DFT results

* γ-cuprous iodide (F4̄3m), H at an interstitial site: r2SCAN, against HSE06's band edges defect's deepest level, from the nearer band edge 1.12 eV, defect's acceptor level, above the valence-band top 1.12 eV, formation energy of interstitial H⁺ at the valence-band top 1.62 eV
* Mn7 O48 Se8 Sr8 Ta1 (C2): r2SCAN+U bulk modulus 114 GPa
* Ba1 O9 Si4 (P6̄c2): an estimate of Ce³⁺'s light (PBEsol ΔSCF and a learned potential's force constants, scaled to measurement) estimated energy of Ce³⁺'s 5d-4f emission 3.47 eV
* Ba2Ca13Pt6In3 (C2/m): r2SCAN energy of formation -0.76 eV per atom